Calculated properties

formula  space group  case  theory  remark  calculated largest energy gap near the Fermi level [eV]  calculated energy gap between occupied and unoccupied states [eV]  experiment
NbCl₂BrI  Immm  neutral I-site vacancy (V(I)), 30-atom supercell  r2SCAN+D3(BJ)  -  1.030  0.000  -
2H-WTe₂  -  substitutional Ru on the W site (Ru(W)), 1-in-8 replacement  DFT-HSE06  -  0.679  0.679  WTe2 (Pmn21): band gap = 0.07 eV (nanostructure, 1 layer, micro-focus laser ARPES at 30-40 K)
AgCd2GaS4  Pmn21  C substituting for S (site 1 of 3), 1 in 16  BLYP+D3(BJ)  -  0.710  0.055  undoped AgCd2GaS4 (orthorhombic, Pmn21): optical gap = 2.15 eV (300 K)
InGa₄P₃As₂  I4̄m2  substitutional Se on the As site (Se(As)), 1-in-6 replacement  DFT-r2SCAN  -  1.206  0.000  -
AcHO₂  P2₁  -  DFT-HSE06  -  4.995  4.995  -
BGe₅N₈  P1  short dopant–dopant distance  PBEsol+D3  doubtful: the moment doesn't fit the electron count, so bands are partly filled on this k-mesh  2.609  0.000  -
SnSb₄Se₇  P2₁/m  neutral Se-site vacancy (V(Se)) (site 7 of 7), 48-atom supercell  rVV10  -  0.349  0.349  -
WSSe  Pmma  neutral Se self-interstitial (Seᵢ), 24-atom supercell  r2SCAN+rVV10  doubtful: the cells may differ in a second way, such as a distortion that only some of them made, so their differences needn't come from the stated change  0.840  0.840  WSSe (P3m1): optical gap = 1.89 eV (film, 1 layer, 4 K, reflectance contrast and photoluminescence)
MgCdSTe  I2₁2₁2₁  neutral S-site vacancy (V(S)), 32-atom supercell  DFT-HSE06  -  1.841  1.841  -
Cu2HgSiS4  Pmn21  -  DFT-HSE06  -  1.667  1.667  -
wurtzite-stannite MgCu₂SiS₄  -  substitutional Se on the S site (Se(S)) (site 2 of 3), 1-in-16 replacement  M08-SO  -  5.236  5.236  undoped MgCu2SiS4 (Pmn21): band gap = 3.2 eV (powder, UV/Vis/NIR diffuse reflectance)
ScZn₃InO₆  R3m  -  DFT-HSE06  -  3.043  3.043  -